First-principles data

orthorhombic LiHSe [Ama2, orthorhombic]
functional: HSE06
calculated minimum direct band gap: 3.773 eV

orthorhombic AtCl3 [Cmc2_1, orthorhombic], under +5.4% shear between [100] and [001]
functional: SG4
calculated minimum direct band gap: 1.252 eV

tetragonal K3NaS2 [P-4m2, tetragonal]
functional: HSE06
calculated minimum direct band gap: 3.328 eV

trigonal ScInAl2O6 [P-3m1, trigonal]
functional: HSE06
calculated minimum direct band gap: 4.893 eV

monoclinic AgSn2P3 [Cc, monoclinic]
functional: HSE06
calculated minimum direct band gap: 0.362 eV

tetragonal In2SbAs [I-42d, tetragonal]
functional: HSE06
calculated minimum direct band gap: 0.245 eV
measured: InAs0.50Sb0.50 (alloy, zinc blende, F-43m): band gap 0.11 eV (film, 5 K, magneto-infrared transmission)

tetragonal In6AlN7 [I-4m2, tetragonal]
functional: HSE06
calculated minimum direct band gap: 0.859 eV

monoclinic Ba2SrCaSe4 [P2/m, monoclinic]
functional: DD-r2SCANH
calculated minimum direct band gap: 3.503 eV

tetragonal HgCaC4N4S4 [I-4, tetragonal]
functional: r2SCAN+SOC
calculated minimum direct band gap: 2.792 eV

NaLiBe2Sb2 [P-3m1], +1.2% uniaxial strain along [11-20]
functional: evGW0@r2SCAN
calculated minimum direct band gap: 2.269 eV

monoclinic InAlSe3 [C2/m, monoclinic], under an applied pressure of 1.5 GPa
functional: rVV10
calculated minimum direct band gap: 0.380 eV

trigonal Be3Zn5S8 [P3m1, trigonal]
functional: PBEsol+D3
calculated minimum direct band gap: 2.628 eV